Within PBE, bcc Fe in Im-3m (remark: doubtful) is found to have a bulk modulus B of 193 GPa. In the lab, it shows a bulk modulus of 170 GPa (isothermal).
NiMnFe in Fmm2, orthorhombic was studied in MEAM (force field), where its bulk modulus B equals 161 GPa.
Within PET-OMat-S (machine-learned potential), HfZn in Pm-3m is found to have a bulk modulus B of 114 GPa.
SrTe$_2$ in I4/mcm, tetragonal was studied in SevenNet-0 (machine-learned potential), where its bulk modulus B equals 33 GPa.
Sn$_2$CO$_6$ in C2, monoclinic was studied in PBEsol, where its bulk modulus B equals 32 GPa.
Within MACE-MPA-0 (machine-learned potential), Co$_3$TiO$_6$ in R3, rhombohedral is found to have a bulk modulus B of 148 GPa.
SnSi$_3$ in R3m, rhombohedral (cell parameters taken from GeSi$_3$) was studied in GFN1-xTB (tight binding), where its bulk modulus B equals 105 GPa.
MoTi$_2$GeSi$_5$ in Cm, monoclinic was studied in PET-OMat-S (machine-learned potential), where its bulk modulus B equals 141 GPa.
Within MACE-MPA-0 (machine-learned potential), pyrochlore Zr$_2$Lu$_2$O$_7$ is found to have a bulk modulus B of 166 GPa.
Within RPBE+D3, wurtzite AlAs in P6$_3$mc, hexagonal is found to have a bulk modulus B of 71 GPa. In the lab, AlAs (F-43m) shows a bulk modulus of 75.3 GPa.
Within LDA, cubic Mg$_2$Ge is found to have a bulk modulus B of 56 GPa. Experimentally, it has a bulk modulus of 54.6 GPa (Voigt average from measured stiffnesses).
Within PBE, Co in Fm-3m is found to have a bulk modulus B of 205 GPa. Experiment gives it a bulk modulus of 182 GPa (300 K).
Within MACE-MPA-0+D3(BJ) (machine-learned potential), La5YO9 in P3m1 is found to have a bulk modulus B of 116 GPa.
Within PET-OMat-S (machine-learned potential), In3GaN4 in P-43m is found to have a bulk modulus B of 128 GPa.
Within MACE-MPA-0 (machine-learned potential), Al$_6$GaP$_7$ in R3m, rhombohedral is found to have a bulk modulus B of 93 GPa.
Sc2AlGaP4 in P4/mmm was studied in PET-MAD-S 1.6 (machine-learned potential), where its bulk modulus B equals 94 GPa.
Within PET-MAD-S 1.6 (machine-learned potential), PtHfSi in F$\bar{4}$3m, cubic is found to have a bulk modulus B of 174 GPa.
Sc2PbHfO6 in Pmn21 was studied in MACE-MPA-0 (machine-learned potential), where its bulk modulus B equals 151 GPa.
Within PBE+D3(BJ), rutile WO$_2$ in P4$_2$/mnm, tetragonal is found to have a bulk modulus B of 299 GPa.
AlIn$_3$N$_4$ in Pmm2, orthorhombic was studied in PBEsol, where its bulk modulus B equals 148 GPa.
LiBeP in P4/nmm was studied in PET-OMat-S (machine-learned potential), where its bulk modulus B equals 59 GPa.
In$_3$PAs$_2$ in I$\bar{4}$m2, tetragonal was studied in GFN1-xTB (tight binding), where its bulk modulus B equals 57 GPa.
Within PET-OMAD-S (machine-learned potential), zinc-blende ZnS in F-43m is found to have a bulk modulus B of 76 GPa. Experiment gives ZnS (F-43m) a bulk modulus of 77 GPa (zincblende, low-temperature limit).
RhCaO$_2$S in P4/mmm, tetragonal was studied in MACE-MPA-0 (machine-learned potential), where its bulk modulus B equals 84 GPa.
RuHfSr$_2$O$_6$ in P4/mmm, tetragonal was studied in SevenNet-0 (machine-learned potential), where its bulk modulus B equals 157 GPa.
Within MACE-MPA-0 (machine-learned potential), MoVN$_2$ in R$\bar{3}$m, rhombohedral is found to have a bulk modulus B of 253 GPa.
PbLiSc$_4$ in P$\bar{6}$m2, hexagonal was studied in SevenNet-0 (machine-learned potential), where its bulk modulus B equals 55 GPa.
Within PBE, AgSbO3 in Fd-3m is found to have a bulk modulus B of 123 GPa.
Sn$_2$Cu$_3$Ag$_3$ in Pmm2, orthorhombic was studied in SevenNet-l3i5 (machine-learned potential), where its bulk modulus B equals 90 GPa.
Within PBE, rock-salt HfN in Fm$\bar{3}$m, cubic (cell parameters taken from ScN) is found to have a bulk modulus B of 295 GPa. As measured, unstrained HfN (rock salt, Fm-3m) has a bulk modulus of 306 GPa (from single-crystal elastic constants).
Within PET-OMAD-S (machine-learned potential), Zr3Si3N8 in R3 is found to have a bulk modulus B of 108 GPa.
AlAgRhRu in F$\bar{4}$3m, cubic was studied in PBE, where its bulk modulus B equals 181 GPa.